With PET-OMat-S (machine-learned potential), we obtain for Ba1 Cd2 P2 (space group P$\bar{3}$m1) (biaxially strained by -0.8% in the (0001) plane) an average volume per atom of 26.0 Å^3/atom. With DFT (PBE), we obtain for trilithium bismuthide (space group P6$_3$/mmc) an average volume per atom of 21.1 Å^3/atom. Calculations on As1 Au1 P2 S7 (space group C2) with DFT (PBEsol) yield an average volume per atom of 23.5 Å^3/atom. Measurements on GdFeO3 (Pnma) at ambient pressure find a volume of 11.50 Å³/atom (diffraction). With PET-OMat-S (machine-learned potential), we obtain for gadolinium ferrite (space group Pm$\bar{3}$m) (external pressure of 20 GPa) an average volume per atom of 10.1 Å^3/atom.